Calculated properties

Q: What does DFT-PBE give for HgS2Zn (Cm, monoclinic) (-0.8% biaxial strain in the (001) plane)?
A: The computed E_gap is 0.44 eV.

Q: What does mBJ give for NaZnCO3F (P-6m2) (at 2 GPa) (remark: doubtful)?
A: The reciprocal of the direction-averaged inverse hole effective mass is 3.810 m0.

Task: estimate the DFT-PBE result for CdO3Sn (C2/m, monoclinic) (-1% biaxial strain in the (010) plane).
Answer: cell parameter a 13.83 Å, unit-cell parameter b 3.358 Å, length of lattice vector c 6.433 Å, calculated density 6.437 g/cm^3, mean distance to the closest neighbouring atom 2.063 Å and shortest Cd–X distance (X in the first shell) 2.151 Å
As measured, unstrained CdO3Sn (perovskite type, Pnma) has a density of 7.615 g/cm³ (X-ray cell volume).

Task: estimate the GFN1-xTB (tight binding) result for S7SeW4 (Cm, monoclinic) (-3% biaxial strain in the (100) plane, other dimensions held) (remark: doubtful: it relaxed to a cell whose proportions differ from the given one's by over 8%).
Answer: conduction-band effective mass 0.55 m0

Task: estimate the DFT-PBE result for HfO8Sn3 (Pmm2, orthorhombic) (remark: doubtful).
Answer: reciprocal of the direction-averaged inverse hole effective mass 2.342 m0

Q: What does MACE-MPA-0 (machine-learned potential) give for Ge5Si3 (Pmm2, orthorhombic) (-0.75% uniaxial strain along [100])?
A: The volume per atom is 22.0 Å³/atom.

Q: What does SevenNet-l3i5 (machine-learned potential) give for CeORbSe (Pmm2, orthorhombic) (+2.4% biaxial strain in the (001) plane)?
A: The E(ε) − E(0) is 6.378 meV per atom and the average in-plane stress (tensile positive) is 1.268 GPa.

Task: estimate the PBEsol0 result for CuLiNa2Se2 (P-6m2, hexagonal) (+1% biaxial strain in the (0001) plane, other dimensions held).
Answer: computed lowest direct band-gap energy E_dir 2.108 eV

Task: estimate the DFT-PBE result for GaSb2Y (P3m1, trigonal).
Answer: volume per atom 36.2 Å³/atom

Q: What does DFT-r2SCAN give for Pb3Te4Zn (Cmmm, orthorhombic) (on the lattice of Cd3ZnTe4)?
A: The computed E_gap is 0.00 eV.

Task: estimate the DFT-PBE result for Na4TeO5 (P-1) (-1.2% biaxial strain in the (100) plane).
Answer: E(ε) − E(0) 1.760 meV per atom and average in-plane stress (tensile positive) -1.626 GPa

Q: What does DFT (LDA) give for half-Heusler AuLiSb (+1.5% uniaxial strain along [110])?
A: The computed E_gap is 0.00 eV.

Task: estimate the DFT-r2SCAN result for PPd3 (I-4, tetragonal) (remark: doubtful: it includes the strain energy of another functional's geometry).
Answer: formation energy from the elements -0.44 eV/atom

Task: estimate the WC result for Ag5Bi3Sb4 (Pmm2).
Answer: density of states within about 0.4 eV of the Fermi energy 0.405 states/eV per atom

Q: What does DFT-r2SCAN give for cubic Br3CsPb (+3% uniaxial strain along [110])?
A: The volume per atom is 42.1 Å³/atom.
Experiment gives unstrained Br3CsPb (Pm-3m) a volume of 40.45 Å³/atom (diffraction).

Q: What does MACE-MPA-0 (machine-learned potential) give for LiNaNi4O6 (P-3m1, trigonal)?
A: The C44 is 57.38 GPa, the Hill-averaged Poisson ratio is 0.304, the longitudinal acoustic velocity (polycrystalline average) is 6.468 km s⁻¹, the transverse wave speed c_T in a polycrystalline solid is 3.433 km s⁻¹ and the Debye temperature derived from elastic moduli is 537.0 K.

Task: estimate the DFT-PBEsol result for Cs2I6Pd (I4/mmm, tetragonal) (+1% biaxial strain in the (001) plane, other dimensions held) (remark: doubtful: the gap is so narrow that the bands may be inverted).
Answer: reciprocal of the direction-averaged inverse hole effective mass 1.024 m0

Q: What does DFT-PBE give for CdMg2O4Zn (Pm, monoclinic) (+1.6% biaxial strain in the (001) plane, other dimensions held)?
A: The reciprocal of the direction-averaged inverse hole effective mass is 0.818 m0, the E(ε) − E(0) is 4.645 meV per atom and the average in-plane stress (tensile positive) is 3.622 GPa.

Task: estimate the DFT-r2SCAN result for CuS (P42/mmc, tetragonal) (+3% uniaxial strain along [110]).
Answer: mean transverse normal strain -1.528 %

Task: estimate the PET-OMat-S (machine-learned potential) result for Ge2S5SiSn (Cm, monoclinic).
Answer: softest optical mode frequency at q = 0 (negative if unstable) -280.4 cm-1

Task: estimate the SevenNet-l3i5 (machine-learned potential) result for Cu3In2AlO6 (P-3m1).
Answer: shear modulus (VRH average) 41.31 GPa, Young's modulus (Voigt–Reuss–Hill average) 113.0 GPa, C11 173.1 GPa, C12 96.36 GPa, C13 107.9 GPa and C33 407.6 GPa

Q: What does DFT-PBE give for cubic perovskite CaHfO3 (at 6 GPa) (remark: doubtful)?
A: The reciprocal of the direction-averaged inverse hole effective mass is 1.273 m0.

Task: estimate the MACE-MPA-0 (machine-learned potential) result for CO8Si2Sn (Immm, orthorhombic) (remark: without LO-TO splitting).
Answer: highest optical phonon frequency at Γ 931 cm-1

Q: What does HSE03 give for GaLu2S6Sc (P-6m2, hexagonal)?
A: The computed E_gap is 1.44 eV.

Q: What does DFT-PBEsol give for MgO4SiZn (Imma, orthorhombic)?
A: The volume per atom is 9.6 Å³/atom.

Task: estimate the PBE+D3(BJ) result for CdClHgP (Pmm2, orthorhombic) (-2.4% biaxial strain in the (010) plane).
Answer: volume per atom 27.1 Å³/atom

Task: estimate the DFT-PBEsol result for Ge5Si4Sn (I-4m2, tetragonal) (+1% uniaxial strain along [001]).
Answer: mean transverse normal strain -0.274 %

Q: What does rev-vdW-DF2 give for GeSnTe2 (Pmn21, orthorhombic) (at 3 GPa)?
A: The volume per atom is 27.5 Å³/atom.

Task: estimate the DFT-PBE result for Al4TaTi (Amm2, orthorhombic) (-1% biaxial strain in the (010) plane).
Answer: first-shell Ta bond distance (max.) 3.034 Å and ε_⊥ (normal to the (010) plane) 0.722 %

Task: estimate the DFT-PBE result for FeInO3 (R-3, rhombohedral).
Answer: reciprocal of the direction-averaged inverse hole effective mass 1.933 m0 and maximum site-projected spin moment 3.684 Bohr magnetons

Q: What does PET-OMat-S (machine-learned potential) give for CoH5LiSc (P4/nmm, tetragonal) (-1.5% biaxial strain in the (001) plane)?
A: The softest optical mode frequency at q = 0 (negative if unstable) is 145.8 cm-1.

Q: What does DFT-PBE give for HfN2Ti (Pmmn, orthorhombic) (-3% biaxial strain in the (001) plane)?
A: The cell parameter a is 3.036 Å, the unit-cell parameter b is 4.287 Å, the length of lattice vector c is 6.371 Å, the calculated density is 10.19 g/cm^3, the mean distance to the closest neighbouring atom is 2.128 Å and the shortest N–X distance (X in the first shell) is 2.112 Å.